DFT results

[r²SCAN] W2C (P-31m), (11-20) surface, 7.8 Å film: mean distance to the closest neighbouring atom = 2.068 Å, separation of the film's two opposite outermost atomic planes = 6.399 Å, shortest interatomic distance = 2.035 Å
[HSE] trigonal Ga2InN2As (P3m1, #156), neutral N vacancy (next to 4 Ga), 48-atom cell (remark: doubtful): M_tot per cell = 0.000 μ_B, maximum site-projected spin moment = 0.001 μ_B
[r²SCAN] monoclinic intermetallic Ni2Co8Pt (C2/m, #12): calculated VBM–CBM gap = 0.00 eV
[r²SCAN] tetragonal intermetallic YPt2Cu (P4/mmm, #123), neutral Cu vacancy, 32-atom cell: average nearest-neighbor outward relaxation at the defect site = -0.006 Å, displacement d_max of the most displaced host atom = 0.117 Å
[GAM] SrMgZn2Ge2 (P-3m1), (11-20) surface, 6.4 Å film: WF = 3.82 eV
[r²SCAN] orthorhombic intermetallic TaNb2Mo3 (010) (Cmmm, #65), 4.6 Å film: WF = 4.60 eV
[MACE-MPA-0+D3(BJ) (machine-learned potential)] orthorhombic lanthanum iodide (Cmcm, #63): atomic volume = 37.7 Å³ per atom
[optB88-vdW] tetragonal intermetallic ScHfIr2 (100) (I4/mmm, #139), 8.8 Å film: WF = 4.51 eV
[optB86b-vdW] tetragonal NaAlSe2 (sodium aluminum selenide) (I4/mcm, #140), (100)-oriented surface, 15.1 Å film: EA = 3.90 eV
[HSEsol] monoclinic NiC2N2SeS (Cm, #8): net magnetic moment μ = 0.29 μB per atom
[r²SCAN] monoclinic Ba3Sr3ZrO8 (barium strontium zirconium oxide) (C2/m, #12) (remark: doubtful: two programs disagree under PBEsol): ΔH_mix relative to Sr6ZrO8 (Fm-3m) and Ba6ZrO8 (Fm-3m) = 28.61 meV atom⁻¹
[r²SCAN-L] tetragonal intermetallic Zr4PtGa (P4/mcc, #124): calculated VBM–CBM gap = 0.00 eV
[HSE] hexagonal Nb4B2SnS (11-20) (P-6m2, #187), 6.6 Å film: WF = 4.03 eV
[PET-OMat-S (machine-learned potential)] Heusler AlCo2Ti, Ir dopant on a Co site, 1 in 16: energy of substitution = -0.72 eV
[SCAN] hexagonal intermetallic InYGa (P-62m, #189): density of states within about 0.4 eV of the Fermi energy = 0.516 states/eV per atom
[LDA] rhombohedral Hg2Cd2STe3 (11-20) (R3m, #160), 11.2 Å film: EA = 4.83 eV
[PET-OMat-S (machine-learned potential)] monoclinic Al4InP2As3 (Cm, #8): Hill-averaged shear modulus G_H = 38.77 GPa, VRH-averaged elastic modulus E = 97.83 GPa, VRH Poisson's ratio = 0.262, hardness (Vickers, empirical estimate) = 5.855 GPa, speed of sound (longitudinal, polycrystalline) = 5.769 km s⁻¹, aggregate shear-wave velocity V_S = 3.278 km s⁻¹
[optB88-vdW] monoclinic intermetallic Pd2Au8Ag (110) (C2/m, #12), 7.8 Å film: density of states within about 0.2 eV of the Fermi energy = 0.277 states/eV per atom
[r²SCAN] Tl2RuCl2Br4 (C2/m), (001) surface, 17.5 Å film: net magnetic moment μ = 0.22 μB per atom
[HSE] cubic intermetallic RhPtNiGa (110) (F-43m, #216), 4.2 Å film: calculated VBM–CBM gap = 0.00 eV
[r²SCAN] B1 plutonium monoantimonide: atomic volume = 31.7 Å³ per atom; vs experiment: volume 30.39 Å³/atom (diffraction)
[r²SCAN] tetragonal intermetallic CuIn5 (I4/mcm, #140), Fe dopant on a Cu site, 1 in 4 (remark: doubtful): density of states within about 0.4 eV of the Fermi energy = 0.347 states/eV per atom
[MS1] CdI2-type silicon disulfide (P-3m1, #164), Nb dopant on a Si site, 6.25% Nb: M_tot per cell = 0.995 μ_B, maximum site-projected spin moment = 0.635 μ_B
[GGA-PBEsol] Ba2CoN2 (I4/mmm), (001) surface, 19.0 Å film: density of states within about 0.2 eV of the Fermi energy = 0.563 states/eV per atom, spin polarisation near the Fermi level = 87.16 %, maximum site-projected spin moment = 0.805 μ_B, magnetocrystalline anisotropy energy (MAE, easy axis positive) = 0.017 meV atom⁻¹, local orbital moment on the most magnetic species = -0.006 μ_B
[MACE-MPA-0+D3(BJ) (machine-learned potential)] orthorhombic In2PAs (Pmc21, #26): atomic volume = 27.2 Å³ per atom
[r²SCAN] karrooite (magnesium dititanate) (Cmcm, #63), Si dopant on an O site (next to 2 Mg and 2 Ti), 1 in 30: calculated maximum bandgap in the neighbourhood of the Fermi energy = 1.962 eV, calculated energy separation between the highest filled and lowest empty states = 0.579 eV; vs experiment: undoped MgTi2O5 (pseudobrookite, Cmcm): band gap 3.4 eV
[HSE] rhombohedral intermetallic Al2Mo3W2 (R-3m, #166): atomic volume = 15.5 Å³ per atom
[EAM (force field)] monoclinic intermetallic Ti2Al5 (100) (C2/m, #12), 11.3 Å film: specific surface energy = 1.27 J/m2
[LDA] tetragonal UCu2Si2 (uranium copper silicide) (I4/mmm, #139): net magnetic moment μ = 0.44 μB per atom; vs experiment: saturation moment per atom 0.31 μB (single crystal, 4.2 K, magnetisation)
[r²SCAN] orthorhombic Li2TaNbO6 (lithium tantalum niobium oxide) (Pmm2, #25), S dopant on an O site (next to 1 Nb), 1 in 18: energy of substitution = 3.24 eV
[HISS] monoclinic MoWSSe3 (P21/m, #11), isolated sheet, 1 layer (remark: doubtful): valence band maximum below the vacuum level = 6.07 eV
[GGA-PBEsol] monoclinic Ba3Ga4Si2 (barium gallium silicide) (C2/m, #12): density of states within about 0.4 eV of the Fermi energy = 0.511 states/eV per atom